Computed values

GaPt2 (P-62m, no. 189) by DFT (PBE) (remark: doubtful: it includes the strain energy of another functional's geometry) → energy of formation -0.46 eV/atom
MoWVSi6 (Fmm2, no. 42), strained +6.75% in shear between [100] and [010] by PET-MAD-S 1.6 (machine-learned potential) → energy relative to the unstrained cell 38.89 meV/atom, shear stress 13.92 GPa
HgRu3C (Pm-3m, no. 221), -2% uniaxial deformation along [110] by DFT (PBE) (remark: doubtful) → net moment 0.14 μB/atom
Al4Ga2PAs5 (P3m1, no. 156) by GFN1-xTB (tight binding) → lowest optical phonon at the zone centre (negative if imaginary) 32.98 cm⁻¹
La3BaAs3S (P-6m2, no. 187) by PET-OMat-S (machine-learned potential) → elastic constant C11 51.94 GPa, elastic constant C12 66.60 GPa, elastic constant C13 16.28 GPa, elastic constant C33 84.96 GPa, elastic constant C44 18.00 GPa
S (sulfur) (P3121, no. 152) by PBE+D3(BJ) → volume 23.1 Å³/atom; vs observed: S (Fddd): volume = 25.78 Å³/atom (diffraction)
In3Sc4N7 (R3m, no. 160) by PET-OMAD-S (machine-learned potential) → bulk modulus 188 GPa
WHfCN (R3m, no. 160) by DFT (PBEsol) → density of states within about 0.2 eV of the Fermi level 0.313 states/eV per atom, mean Fermi velocity 6.425 10⁵ m/s
SnCu3Ag3Ge (Pmm2, no. 25) by DFT (PBEsol) → volume 15.5 Å³/atom
Sn4SSe3 (Pmmm, no. 47), in the Cd4SSe3 lattice by DFT (PBEsol) → theoretical band gap 0.00 eV; vs observed: unstrained Sn4SSe3 (alloy, Pnma): band gap = 0.94 eV (300 K)
Zn3Sb2 (trizinc diantimonide) (Pn-3m, no. 224) by DFT (PBEsol) → volume 24.2 Å³/atom
Mo2Re2SSe7 (P3m1) by MS2 → density of states within about 0.4 eV of the Fermi level 0.580 states/eV per atom